[DFT-PBEsol] Ba2CuInO3S [P4/nmm]: average volume per atom = 17.4 Å^3/atom
[DFT (LDA)] GaSF [P3m1], at 0.5 GPa: effective mass of electrons = 0.26 m_e
[PET-OMat-S (machine-learned potential)] Ni₂Cu₂Al₃ intermetallic [I4mm]: formation energy per atom = -0.41 eV atom⁻¹
[DFT (r2SCAN)] γ-ZrH [P42/mmc]: density of states within about 0.2 eV of the Fermi energy = 0.436 states/eV per atom
[DFT (r2SCAN)] SmSb₂O₄Cl [P4/mmm]: magnetic moment per atom = 0.62 μB per atom
[DFT-PBEsol] copper aluminum gallium telluride (Cu₃AlGa₂Te₆) [Cm], Cm order with 40% unlike pairs: formation energy per atom = -0.20 eV atom⁻¹
[DFT-PBEsol] sodium gold oxide (NaAuO₂) [Cmcm]: length of lattice vector a = 3.599 Å, cell length b = 11.22 Å, length of lattice vector c = 5.887 Å, calculated density = 7.037 g/cm^3, average nearest-neighbor distance = 2.096 Å, shortest center-to-vertex distance in the Au coordination polyhedron = 2.001 Å
[DFT (LDA)] tantalum tungsten molybdenum nitride (Ta₂WMoN₄) [P3m1], at 4 GPa: average volume per atom = 10.0 Å^3/atom
[PET-OMAD-S (machine-learned potential)] L12 Ag₃In: Hill shear modulus = 21.00 GPa, modulus of elasticity (Hill average) = 58.64 GPa, C11 = 108.6 GPa, C12 = 86.50 GPa, C44 = 32.20 GPa, Poisson's ratio from the Hill-averaged bulk and shear moduli = 0.396; vs expt.: Ag3In (alloy, P63/mmc): Young's modulus 82.3 GPa (303 K, nanoindentation)
[DFT-PBEsol] barium bismuth oxide (Ba₂Bi₂O₇) [C2/m], -2.4% biaxial strain in the (010) plane: calculated energy gap = 0.97 eV
[HSE06+D3] B₂S₂O₉ [C2], +1% biaxial strain in the (001) plane: longest O–neighbour distance in the first coordination sphere = 1.513 Å, εzz (z normal to the (001) plane) = -0.693 %
[r2SCAN+D4] 1T-SiTe₂ [P3̄m1], +2.4% uniaxial strain along [1-100], other dimensions held: calculated energy gap = 0.00 eV